Computed values

formula & symmetry & system & functional & remark & result & experiment \\
\hline
ordered ZrSe0.5Te1.5 & P3m1 & neutral V_Te defect (site 3 of 3), 24 atoms per supercell, pure elements as reference & PET-OMAD-S (machine-learned potential) & doubtful: it includes the strain energy of another functional's geometry & formation enthalpy 1.57 eV & - \\
HfTaSi & Fmmm & W_Ta defect, 1 out of 12 & DFT (PBE) & - & DOS near E_F (about ±0.4 eV) 0.553 states/eV per atom & - \\
GaAlNP & P3m1 & neutral Al_Ga defect, 36 atoms per supercell, pure elements as reference & DFT (PBEsol) & doubtful: it includes the strain energy of another functional's geometry & formation enthalpy -1.14 eV & - \\
rock-salt TiC & Fm-3m & (001) surface, 8.6 Å film & DFT (PBE) & - & vacuum work function 4.42 eV & work function 3.8 eV ((001) face, experiment quoted from Oshima et al.) \\
ScH2Cl & P6/mmm & - & DFT (PBE) & - & DOS near E_F (about ±0.2 eV) 0.081 states/eV per atom & - \\
kyanite (Al2SiO5) & P-1 & - & AM05 & - & calculated widest band gap in the vicinity of the Fermi level 5.547 eV; calculated gap between the highest occupied and lowest unoccupied levels 5.547 eV & band gap 9.4 eV (kyanite, 300 K, normal-incidence specular reflectance) \\
ordered W0.5Mo0.5Si2(110) surface & C2/m & slab thickness = 8.9 Å & DFT (PBE) & - & DOS near E_F (about ±0.2 eV) 0.476 states/eV per atom & - \\
α-germanium monosulfide & - & nanosheet, 3L & rev-vdW-DF2 & - & calculated energy gap 1.32 eV & GeS (Pnma): band gap 1.6 eV (nanostructure, 60 layers, absorption edge) \\